Computed values

compound  symmetry  case  theory  remark  result  observed
Ir2Cu2S5O  P1  -  r2SCAN  -  density of states within about 0.4 eV of the Fermi level 0.576 states/eV per atom  -
SrRhAs(001) surface  P213  13.0 Å thick film  optB88-vdW  doubtful: it includes the strain energy of another functional's geometry  surface energy 1.10 J/m2  -
Cu2VS4  P-42m  -  LDA  without LO-TO splitting  top optical phonon 479 cm-1  -
Cu2GaAlO4  Imm2  Pb dopant on a Cu site (site 2 of 3), 1 out of 8  AM05  -  calculated widest gap near the Fermi level 0.324 eV; calculated gap between filled and empty levels 0.000 eV  undoped CuAl0.5Ga0.5O2 (alloy, R-3m): band gap 2.84 eV (optical absorption)
HfMnIr2(110) surface  Fm-3m  4.4 Å thick film  r²SCAN+rVV10  -  surface energy 2.38 J/m2  -
La2AuIn8  P4/mmm  Gd substituting for La, 1 in 8  r2SCAN  -  substitution energy 0.43 eV  -
zinc tantalate(001) surface  P42/mnm  9.2 Å thick film  r2SCAN  -  ionization energy 8.06 eV  -
Ba2CoB2O6(100) surface  C2/m  12.5 Å thick film  r²SCAN+rVV10  not the ground state  electron affinity 1.89 eV  -